DFT results

Task: estimate the PBE+D3(BJ) result for Al2Ga2P3N (Amm2) (1 + 1 superlattice) (remark: doubtful: it includes the strain energy of another functional's geometry).
Answer: formation energy -0.47 eV per atom

Q: What does GFN1-xTB (tight binding) give for MoS3SeW (P3m1) (periodic 1/1 multilayer) (remark: doubtful: it relaxed to a cell whose proportions differ from the given one's by over 8%)?
A: The volume is 17.7 Å³ per atom.

Task: estimate the PBE result for RbCaYTe3 (rubidium calcium yttrium telluride) (Cmcm).
Answer: density 4.098 g/cm³, mean distance to the nearest neighbour 3.128 Å, lattice constant a 4.733 Å, lattice constant b 16.75 Å, lattice constant c 12.21 Å and mean distance from Rb to its 13 nearest neighbours 4.246 Å

Task: estimate the r2SCAN result for Co2Ni2CuPd intermetallic (P3m1) (periodic 1/1 multilayer).
Answer: magnetic moment 0.92 μB per atom

Q: What does SCAN give for CHfNV (P4/mmm) (remark: doubtful)?
A: The density of states within about 0.4 eV of the Fermi level is 0.610 states/eV per atom.

Q: What does LAK give for CHfOTi (R3m) (remark: doubtful: it includes the strain energy of another functional's geometry)?
A: The formation energy is -1.88 eV per atom.

Q: What does r2SCAN give for a two-dimensional structure of MgS3Si?
A: The density of states within about 0.2 eV of the Fermi level is 0.318 states/eV per atom.

Q: What does PBE give for GeHf2O8Si (I-4)?
A: The volume is 10.2 Å³ per atom.

Q: What does MACE-MPA-0 (machine-learned potential) give for Pb2SSeSn2Te2 (Pm) (periodic 1/1 multilayer)?
A: The shear modulus (Hill average) is 14.27 GPa and the Young's modulus (Hill average) is 36.69 GPa.

Q: What does PBEsol give for GeO8Si2Sn (Pm) (periodic 2/2 multilayer)?
A: The mean distance from Sn to its 6 nearest neighbours is 2.011 Å and the mean distance from Ge to its 6 nearest neighbours is 1.909 Å.

Q: What does HSE06@PBE give for a sheet of BiSbSeTe2 (two layers, turned 180°, Te over Te) (remark: doubtful)?
A: The ionization energy is 5.52 eV.

Q: What does PBEsol give for platinum diarsenide (C2/c)?
A: The mean distance from Pt to its 4 nearest neighbours is 2.422 Å.

Q: What does LDA (VWN) give for a two-dimensional structure of tin disulfide (bilayer, 0° twist, S over deeper-lying S)?
A: The computed band gap is 1.33 eV.

Task: estimate the PBE result for SrMg2N2 (P-3m1).
Answer: volume 14.7 Å³ per atom

Task: estimate the PBEsol result for gallium(III) oxide (Cmc2_1).
Answer: hole mass (harmonic mean over directions) 2.307 m_e

Measurements on Pt (Fm-3m) find a volume of 15.09 Å³/atom (diffraction).
Task: estimate the PBE result for hcp Pt (P63/mmc).
Answer: volume 15.8 Å³ per atom

Q: What does PBE give for HfTiN2 (hafnium titanium nitride) (P-6m2)?
A: The density of states within about 0.4 eV of the Fermi level is 0.268 states/eV per atom.

Q: What does PBE give for AsBaCdF (P4/nmm)?
A: The formation energy is -1.87 eV per atom.

Q: What does r2SCAN give for AlCu2IrMo2Ni2 (Pmmm) (periodic 1/1 multilayer)?
A: The density of states within about 0.4 eV of the Fermi level is 0.929 states/eV per atom.

Q: What does PBE give for TaMoW6 (R-3m) (1 + 1 superlattice)?
A: The volume is 16.3 Å³ per atom.

Task: estimate the LDA result for GeNiPdSi (Pm) (periodic 1/1 multilayer).
Answer: density of states within about 0.4 eV of the Fermi level 0.323 states/eV per atom

Task: estimate the LDA (VWN) result for a sheet of InS (two layers, turned 180°, S over a hollow).
Answer: computed smallest direct gap 1.197 eV

Q: What does r2SCAN+rVV10 give for a two-dimensional structure of PtSSe (2L, θ = 180°, Se atop S)?
A: The binding energy of the two layers is 0.171 J/m².

Task: estimate the PBE result for NiPt2 intermetallic (Fm-3m).
Answer: density of states within about 0.4 eV of the Fermi level 1.337 states/eV per atom, spin polarisation near the Fermi level -28.98 % and largest spin moment on one atom 0.871 μB